Computed values

- Ga2AlSbAs2 (Cm): HSE06@PBE calculated smallest direct gap 1.253 eV
- SrAl2SnO6 (R32): PW91 calculated smallest direct gap 0.794 eV
- TiO2 (No. 225), in the HfO2 lattice: SCAN calculated smallest direct gap 1.873 eV; vs expt.: unstrained TiO2 (anatase, I41/amd): smallest direct gap 3.5 eV
- Mg2ZnCl6 (No. 12), (001) biaxial strain, ε = +1%: DFT (LDA) calculated smallest direct gap 4.416 eV
- Li2LuInO4 (No. 119): HSEsol calculated smallest direct gap 4.373 eV
- Ba2AgInO4 (P4/mmm): HSE06@PBE calculated smallest direct gap 3.018 eV
- MgAg2SiS4 (No. 82): HSE06@PBE calculated smallest direct gap 3.136 eV
- elpasolite Cs2LiYCl6 (Fm-3m), -0.8% uniaxial strain along [001]: DFT (LDA) calculated smallest direct gap 4.675 eV; vs expt.: unstrained Cs2LiYCl6 (Fm-3m): band gap 7.5 eV (estimate from optical spectroscopy)
- In2S3 (Imm2): HSE06@PBE calculated smallest direct gap 1.848 eV; vs expt.: In2S3 (β, I41/amd): smallest direct gap 2.03 eV (300 K, optical)
- Ge3Si5 (No. 38): PW91 calculated smallest direct gap 0.634 eV
- diamond (C), (001) biaxial strain, ε = -0.5%: DFT-r2SCAN calculated smallest direct gap 5.861 eV; vs expt.: unstrained C (diamond, Fd-3m): smallest direct gap 7.4 eV (single crystal, 300 K, type IIa, optical)
- LuTaN2F2 (No. 115): GW (G0W0 from PBE) (remark: doubtful) calculated smallest direct gap 3.736 eV
- CdZnAl4O8 (Cm), +3.38% shear strain between [010] and [100]: HSE06@PBE calculated smallest direct gap 3.698 eV
- Rb2CaHfSe4 (No. 12), uniaxial strain ∥ [100]: +3.6%: GW (G0W0 from PBE) calculated smallest direct gap 2.112 eV
- MgPbZnS3 (Imm2): PBE0@PBE calculated smallest direct gap 2.982 eV
- Sr7CaZr8O24 (Pm-3m): DFT-PBE calculated smallest direct gap 3.305 eV
- SnSSe (No. 186), (0001) biaxial strain, ε = -0.75%: DFT-PBE calculated smallest direct gap 0.903 eV
- fluorite CaF2: GLLB-SC calculated smallest direct gap 13.29 eV; vs expt.: smallest direct gap 12.1 eV (far-UV reflectance)
- Sn2S3Se (P21/m), -2.25% biaxial strain in the (001) plane, other dimensions held: PBE+D3(BJ) calculated smallest direct gap 0.826 eV
- PbCd4Se5 (No. 44), (010) biaxial strain, ε = +1.5%: HSE06@PBE calculated smallest direct gap 1.869 eV
- Al3V3N8 (No. 166): DFT-HSE06 calculated smallest direct gap 1.281 eV
- CSi3 (R3): HSE06@PBE calculated smallest direct gap 1.454 eV
- GaAl5N6 (P31m), -2% biaxial strain in the (11-20) plane: HSE06@PBE calculated smallest direct gap 5.121 eV
- NaGaH4 (P42/nmc): GW (G0W0 from PBE) calculated smallest direct gap 6.103 eV
- WSTe (No. 186): HSE06@PBE calculated smallest direct gap 2.034 eV
- CdI2-type MgI2, under biaxial strain of +2.4% in the (0001) plane, other dimensions fixed: GW (G0W0 from PBE) calculated smallest direct gap 5.016 eV
- CsBa2PI2 (No. 187), [0001]–[11-20] shear strain: +2.25%: B3LYP calculated smallest direct gap 2.389 eV
- marcasite-type FeSe2 (No. 58), (010) biaxial strain, ε = -1%: B3LYP calculated smallest direct gap 2.509 eV
- t-HfO2, (001) biaxial strain, ε = +0.75%: GW (G0W0 from LDA) calculated smallest direct gap 6.466 eV; vs expt.: unstrained HfO2 (monoclinic, P21/c): smallest direct gap 5.61 eV (powder, 300 K, diffuse reflectance)
- zinc-blende AlP (No. 216): B3LYP calculated smallest direct gap 4.679 eV; vs expt.: smallest direct gap 3.62 eV (experimental value from Madelung's handbook)
- BaSrZr2O6 (No. 38), [010]–[001] shear strain: +1.5%: HSE06@PBE calculated smallest direct gap 5.498 eV
- HfSi2O6 (No. 21), in the TiSi2O6 lattice: HSEsol calculated smallest direct gap 6.915 eV